Simulation summary

trigonal VFeNaF6 [P321, trigonal] by PBE+U → a-axis lattice constant 9.242 Å, c 4.656 Å
monoclinic SnGe2Si3N8 [Pm, monoclinic] by PBEsol → a-axis lattice constant 7.930 Å, b-axis lattice constant 3.044 Å, c 7.990 Å, mass density 4.545 g/cm3, nearest-neighbor distance averaged over all atoms 1.776 Å, angle between the a and c axes of the conventional cell 119.3 °
NbZr3O8 [R-3m], at 2.5 GPa by PBEsol → a-axis lattice constant 3.554 Å, c 34.74 Å, mass density 6.484 g/cm3, nearest-neighbor distance averaged over all atoms 2.160 Å
hexagonal ordered InSe0.5S0.5 [P-6m2, hexagonal], +0.75% biaxial strain in the (0001) plane by PBE+D3(BJ) → a-axis lattice constant 3.986 Å, c 16.39 Å, mass density 5.017 g/cm3, nearest-neighbor distance averaged over all atoms 2.604 Å, smallest first-neighbour distance of sulfur 2.560 Å, longest center-to-vertex distance in the S coordination polyhedron 2.560 Å
hexagonal ordered Si0.5Ge0.5 [P-6m2, hexagonal] by r2SCAN → a-axis lattice constant 3.907 Å, c 6.455 Å, mass density 3.920 g/cm3, nearest-neighbor distance averaged over all atoms 2.382 Å, smallest first-neighbour distance of germanium 2.397 Å, longest center-to-vertex distance in the Ge coordination polyhedron 2.466 Å
LaPdFeGe2 [F222], -1.6% biaxial strain in the (001) plane by PBEsol → a-axis lattice constant 5.885 Å, b-axis lattice constant 5.902 Å, c 10.36 Å, mass density 8.245 g/cm3, nearest-neighbor distance averaged over all atoms 2.601 Å, smallest first-neighbour distance of germanium 2.447 Å
hcp platinum [P63/mmc, hexagonal], +4.5% biaxial strain in the (0001) plane by PBEsol → a-axis lattice constant 2.850 Å, c 4.421 Å, mass density 20.83 g/cm3, nearest-neighbor distance averaged over all atoms 2.756 Å, smallest first-neighbour distance of platinum 2.756 Å, longest center-to-vertex distance in the Pt coordination polyhedron 2.850 Å [lab value: unstrained Pt (native platinum, Fm-3m): density 21.45 g/cm³]
trigonal ReMo3S7Se [P3m1, trigonal] by PBE+D3(BJ) → a-axis lattice constant 3.169 Å, c 24.08 Å, mass density 6.166 g/cm3, nearest-neighbor distance averaged over all atoms 2.409 Å, smallest first-neighbour distance of rhenium 2.390 Å, longest center-to-vertex distance in the Re coordination polyhedron 2.391 Å
tetragonal Ga4Cu4NiIr [P4mm, tetragonal], -2.25% uniaxial strain along [001] by PBEsol → a-axis lattice constant 3.071 Å, c 13.58 Å, mass density 10.16 g/cm3, nearest-neighbor distance averaged over all atoms 2.529 Å, smallest first-neighbour distance of gallium 2.484 Å, longest center-to-vertex distance in the Ga coordination polyhedron 3.071 Å
cubic trimanganese silicide [Fm-3m, cubic] by PBEsol (remark: doubtful) → a-axis lattice constant 5.582 Å, mass density 7.368 g/cm3, nearest-neighbor distance averaged over all atoms 2.417 Å [lab value: a = 5.722 Å (DO3), density 6.71 g/cm³ (low temperature form, pycnometry)]
trigonal AlIn5N6 [P3m1, trigonal] by PBEsol → a-axis lattice constant 3.464 Å, c 16.91 Å, mass density 6.473 g/cm3, nearest-neighbor distance averaged over all atoms 2.085 Å
trigonal Nb3ZrHf2N6 [P3m1, trigonal], -1% biaxial strain in the (0001) plane by LDA → a-axis lattice constant 3.101 Å, c 15.43 Å, mass density 10.48 g/cm3, nearest-neighbor distance averaged over all atoms 2.194 Å, smallest first-neighbour distance of hafnium 2.192 Å, longest center-to-vertex distance in the Hf coordination polyhedron 2.206 Å
orthorhombic NiPtCoFe [Pmmm, orthorhombic], at 1.5 GPa by PBE → a-axis lattice constant 3.628 Å, b-axis lattice constant 3.645 Å, c 3.733 Å, mass density 12.39 g/cm3, nearest-neighbor distance averaged over all atoms 2.572 Å, smallest first-neighbour distance of cobalt 2.572 Å
TaAg3 [Pm-3m], +1.5% uniaxial strain along [111] by PBE → a-axis lattice constant 4.171 Å, mass density 11.55 g/cm3, nearest-neighbor distance averaged over all atoms 2.929 Å, smallest first-neighbour distance of silver 2.929 Å, longest center-to-vertex distance in the Ag coordination polyhedron 2.969 Å, average strain perpendicular to the loading direction -0.500 %
GeO2 [C2221] by PBE → a-axis lattice constant 5.091 Å, b-axis lattice constant 9.163 Å, c 8.754 Å, mass density 3.404 g/cm3, nearest-neighbor distance averaged over all atoms 1.768 Å, minimum nearest-neighbour distance for Ge 1.757 Å [lab value: GeO2 (phase not stated): density 4.25 g/cm³]
rhombohedral indium phosphide [R-3m, rhombohedral], at 12 GPa by LDA → a-axis lattice constant 3.900 Å, c 19.78 Å, mass density 5.575 g/cm3, nearest-neighbor distance averaged over all atoms 2.281 Å, average In-site bond length (4 nearest neighbors) 2.479 Å [lab value: InP (F-43m) at ambient pressure: density 4.787 g/cm³ (300 K)]
VHfSe2Te2, 2D sheet, +1% uniaxial strain along a shortest lattice vector by PBE → a-axis lattice constant 3.734 Å, b-axis lattice constant 6.362 Å, nearest-neighbor distance averaged over all atoms 2.640 Å, out-of-plane distance between the outermost atoms 3.406 Å, smallest first-neighbour distance of hafnium 2.613 Å, longest center-to-vertex distance in the Hf coordination polyhedron 2.914 Å
CuPt-ordered InAs0.5Sb0.5 [R3m, rhombohedral] by PBEsol → a-axis lattice constant 4.460 Å, c 21.88 Å, mass density 5.633 g/cm3, nearest-neighbor distance averaged over all atoms 2.686 Å, smallest first-neighbour distance of antimony 2.775 Å, longest center-to-vertex distance in the Sb coordination polyhedron 2.823 Å
tetragonal ordered Sn0.25Si0.25Ge0.5 [P-4m2, tetragonal] by r2SCAN → a-axis lattice constant 4.111 Å, c 23.44 Å, mass density 4.896 g/cm3, nearest-neighbor distance averaged over all atoms 2.494 Å
rhombohedral Hg3Mg3BeS7 [R3m, rhombohedral], +1.5% biaxial strain in the (0001) plane by LDA → a-axis lattice constant 4.005 Å, c 67.61 Å, mass density 4.817 g/cm3, nearest-neighbor distance averaged over all atoms 2.384 Å, smallest first-neighbour distance of sulfur 2.054 Å, longest center-to-vertex distance in the S coordination polyhedron 2.512 Å
β-quartz silica by PBEsol → a-axis lattice constant 5.086 Å, c 5.566 Å, mass density 2.400 g/cm3, nearest-neighbor distance averaged over all atoms 1.617 Å, smallest first-neighbour distance of silicon 1.617 Å, longest center-to-vertex distance in the Si coordination polyhedron 1.617 Å [lab value: a = 4.999, c = 5.457 Å (high quartz, high-temperature form), density 2.53 g/cm³ (β-quartz, high-temperature phase)]
orthorhombic Ga3AsSb2 [Imm2, orthorhombic], +0.8% biaxial strain in the (001) plane by PBEsol → a-axis lattice constant 4.265 Å, b-axis lattice constant 12.77 Å, c 5.914 Å, mass density 5.439 g/cm3, nearest-neighbor distance averaged over all atoms 2.536 Å, smallest first-neighbour distance of arsenic 2.475 Å
monoclinic SnGeBi2Te5 [Cm, monoclinic], +2.4% uniaxial strain along [100] by PBEsol → a-axis lattice constant 13.99 Å, b-axis lattice constant 6.174 Å, c 9.752 Å, mass density 7.002 g/cm3, nearest-neighbor distance averaged over all atoms 2.950 Å, smallest first-neighbour distance of germanium 2.833 Å
tetragonal ZrGeTiSiSe8 [I-4m2, tetragonal], at 10 GPa by PBEsol → a-axis lattice constant 8.225 Å, c 7.922 Å, mass density 5.401 g/cm3, nearest-neighbor distance averaged over all atoms 2.300 Å, average distance from the Se site to its first coordination shell 2.245 Å
rhombohedral Bi2Sb2S3Se3 [R3m, rhombohedral], +0.5% uniaxial strain along [1-100] by PBE+D3(BJ) → a-axis lattice constant 4.029 Å, c 55.49 Å, mass density 6.373 g/cm3, nearest-neighbor distance averaged over all atoms 2.785 Å, smallest first-neighbour distance of sulfur 2.684 Å, longest center-to-vertex distance in the S coordination polyhedron 2.737 Å
monoclinic VTa3O8 [P2/m, monoclinic], +1% biaxial strain in the (001) plane by PBE → a-axis lattice constant 4.882 Å, b-axis lattice constant 3.030 Å, c 9.590 Å, mass density 8.449 g/cm3, nearest-neighbor distance averaged over all atoms 1.994 Å, smallest first-neighbour distance of tantalum 1.908 Å
orthorhombic NiPdGeSi [Pmn21, orthorhombic] by PBEsol → a-axis lattice constant 3.422 Å, b-axis lattice constant 5.496 Å, c 5.926 Å, mass density 7.923 g/cm3, nearest-neighbor distance averaged over all atoms 2.365 Å, smallest first-neighbour distance of nickel 2.402 Å
ZrCoP [P-62m] by PBE → a-axis lattice constant 6.276 Å, c 3.709 Å, mass density 7.134 g/cm3, nearest-neighbor distance averaged over all atoms 2.470 Å
rhombohedral manganese phosphorus triselenide [R-3, rhombohedral] by rev-vdW-DF2 → a-axis lattice constant 6.342 Å, c 19.72 Å, mass density 4.681 g/cm3, nearest-neighbor distance averaged over all atoms 2.319 Å, smallest first-neighbour distance of phosphorus 2.227 Å, longest center-to-vertex distance in the P coordination polyhedron 2.236 Å [lab value: a = 6.38 Å]
trigonal ordered MoSe1.5Te0.5 [P3m1, trigonal], -2.25% biaxial strain in the (0001) plane by PBE+D3(BJ) → a-axis lattice constant 3.256 Å, c 13.09 Å, mass density 7.686 g/cm3, nearest-neighbor distance averaged over all atoms 2.549 Å, smallest first-neighbour distance of molybdenum 2.513 Å, longest center-to-vertex distance in the Mo coordination polyhedron 2.696 Å
In6SbAs5 [P3m1], -1% uniaxial strain along [0001] by r2SCAN → a-axis lattice constant 4.384 Å, c 21.24 Å, mass density 5.566 g/cm3, nearest-neighbor distance averaged over all atoms 2.647 Å, smallest first-neighbour distance of arsenic 2.620 Å, longest center-to-vertex distance in the As coordination polyhedron 2.665 Å
monoclinic PdPtTi2Si4 [Pm, monoclinic], at 2.5 GPa by r2SCAN → a-axis lattice constant 4.705 Å, b-axis lattice constant 3.752 Å, c 6.568 Å, mass density 7.298 g/cm3, nearest-neighbor distance averaged over all atoms 2.424 Å, smallest first-neighbour distance of palladium 2.415 Å